Computed values

Task: estimate the DFT-LDA result for cubic Hf4C3N in Pm-3m, No. 221.
Answer: V/N 12 Å^3/atom

Q: What does DFT-LDA give for tetragonal AlBAs2 in P-4m2, No. 115 (uniaxially strained by -0.8% along [001])?
A: The V/N is 18 Å^3/atom.

Task: estimate the PET-MAD-S 1.6 (machine-learned potential) result for VCu in P21/m (remark: doubtful: it relaxed to a cell whose proportions differ from the given one's by over 8%).
Answer: V/N 12 Å^3/atom

Task: estimate the r2SCAN+rVV10 result for trigonal Ti2PtS3Se3 in P3m1, No. 156.
Answer: V/N 21 Å^3/atom

Q: What does r2SCAN meta-GGA give for Ru4Al3Ge in Im-3m?
A: The V/N is 13 Å^3/atom.

Task: estimate the HSE06 hybrid DFT result for tetragonal AlZnIr2 in P4/mmm, No. 123.
Answer: V/N 13 Å^3/atom

Measurements on MoIr (Pmma) find a volume of 14.64 Å³/atom (diffraction).
Task: estimate the vdW-DF2 result for MoIr in P4/mmm.
Answer: V/N 16 Å^3/atom

Q: What does DFT-LDA give for cubic Ni7Ge in Fm-3m, No. 225?
A: The V/N is 10 Å^3/atom.

Measurements on unstrained CdIn2O4 (Fd-3m) find a volume of 13.75 Å³/atom (diffraction).
Q: What does r2SCAN meta-GGA give for spinel CdIn2O4 in Fd-3m (-1% uniaxial strain along [001])?
A: The V/N is 14 Å^3/atom.

Q: What does r2SCAN meta-GGA give for InGa2PAs2 in P3m1?
A: The V/N is 24 Å^3/atom.

Task: estimate the DFT (PBEsol) result for FrLi3S2 in P-3m1 (+1% biaxial strain in the (10-10) plane).
Answer: V/N 33 Å^3/atom

As measured, unstrained Al2O3 (C2/m) has a volume of 9.37 Å³/atom (diffraction).
Task: estimate the DFT (PBEsol) result for theta-Al2O3 in C2/m (-0.5% uniaxial strain along [010]).
Answer: V/N 9 Å^3/atom

Q: What does DFT (PBEsol) give for cubic Al2RhPt in Fm-3m, No. 225?
A: The V/N is 14 Å^3/atom.

Experiment gives ZnGeN2 (Pna21) a volume of 11.40 Å³/atom (diffraction).
Q: What does SOGGA11 give for orthorhombic zinc germanium nitride in Pna2_1, No. 33?
A: The V/N is 11 Å^3/atom.

Task: estimate the r2SCAN meta-GGA result for orthorhombic RhAl2Ru3Mo2 in Amm2, No. 38.
Answer: V/N 14 Å^3/atom

Q: What does rev-vdW-DF2 give for triclinic Pt2Sc2MgLi in P-1, No. 2?
A: The V/N is 18 Å^3/atom.

Task: estimate the WC result for cubic CdMgRb2F6 in Fm-3m, No. 225.
Answer: V/N 15 Å^3/atom

Q: What does MACE-MPA-0 (machine-learned potential) give for Pt2InGa in P4/mmm?
A: The V/N is 17 Å^3/atom.

Task: estimate the rVV10 result for monoclinic RhBiI6 in C2, No. 5 (uniaxially strained by -2.25% along [100]).
Answer: V/N 38 Å^3/atom

Q: What does r2SCAN meta-GGA give for hexagonal ordered KSe0.5S0.5 in P6_3mc, No. 186 ((0001)-plane biaxial strain: +3%)?
A: The V/N is 33 Å^3/atom.

Task: estimate the HSE06 hybrid DFT result for cubic Sn2Ca6O in Fm-3m, No. 225.
Answer: V/N 27 Å^3/atom

Q: What does HSE06 hybrid DFT give for tetragonal V2Sr3O6 in I4/mmm, No. 139?
A: The V/N is 14 Å^3/atom.

Q: What does vdW-DF2 give for Co2AlGe2 in P-3m1 (+2% biaxial strain in the (0001) plane)?
A: The V/N is 15 Å^3/atom.

When WSi2 (I4/mmm) is measured, the volume is 13.48 Å³/atom (diffraction).
Q: What does HISS give for orthorhombic tungsten disilicide in Fddd, No. 70?
A: The V/N is 13 Å^3/atom.